DFT results

Compound & Space group & System & Method & Result & expt. \\
\hline
Zr5VN6 & C2/m & - & MACE-MPA-0 (machine-learned potential) & bulk modulus 234 GPa & - \\
WTiSi2 & P-6m2 & - & PW91 & atomic volume 15 Å³ per atom & - \\
ZnAl2SnN4 & Pm & - & WC & conduction-band effective mass 0.17 m0 & - \\
gamma-GaSe & R3m & - & PBE+D3(BJ) & atomic volume 25 Å³ per atom & GaSe (P63/mmc): volume 24.24 Å³/atom (diffraction) \\
In2TeP & Imma & at 2 GPa & r2SCAN+D3(BJ) & atomic volume 25 Å³ per atom & - \\
BaCuF4 & Cmc21 & +2% uniaxial strain along [100], other dimensions held & DFT-PBEsol & D(E) averaged from about 0.4 eV below to about 0.4 eV above EF 0.321 states/eV per atom; energy relative to the unstrained structure 1.401 meV/atom & - \\
BiSbSe2Te & - & sheet & DFT-PBEsol & ionization potential 5.6 eV & - \\
ordered CdSe0.25Te0.75 & Pmm2 & - & r2SCAN+rVV10 & calculated minimum direct band gap 0.931 eV & - \\
Y2NAs & P3m1 & - & DFT-PBEsol & formation energy from the elements -1.1 eV per atom & - \\
β-Mo2N & - & -2.4% biaxial strain in the (001) plane & DFT (LDA) & D(E) averaged from about 0.2 eV below to about 0.2 eV above EF 0.650 states/eV per atom & - \\
LiAgIn2S4 & I-4 & - & DFT-PBEsol & hole conductivity effective mass (directional harmonic mean) 0.452 m0; Voigt–Reuss–Hill shear modulus 16.05 GPa; Hill Young's modulus EH 43.37 GPa; elastic stiffness constant C11 59.75 GPa; elastic stiffness constant C12 41.56 GPa & - \\
Au & - & +4.5% biaxial strain in the (001) plane & EAM (force field) & energy relative to the unstrained structure 8.352 meV/atom; mean biaxial stress (tension positive) 2.360 GPa & - \\
HfPtGe & F-43m & on the lattice of TiPtGe & DFT-HSE06 & calculated minimum direct band gap 2.951 eV & - \\
cubic Ti2C & - & -0.8% biaxial strain in the (110) plane & DFT-PBEsol & D(E) averaged from about 0.4 eV below to about 0.4 eV above EF 0.525 states/eV per atom; energy relative to the unstrained structure 1.770 meV/atom; mean biaxial stress (tension positive) -2.578 GPa & - \\
B2 RuAl & - & - & LDA+SOC & D(E) averaged from about 0.2 eV below to about 0.2 eV above EF 0.763 states/eV per atom; Fermi velocity averaged over the Fermi surface 5.640 10⁵ m/s & - \\
calcite-type ZnCO3 & - & - & HSE06@PBE & calculated energy band gap 5.8 eV & - \\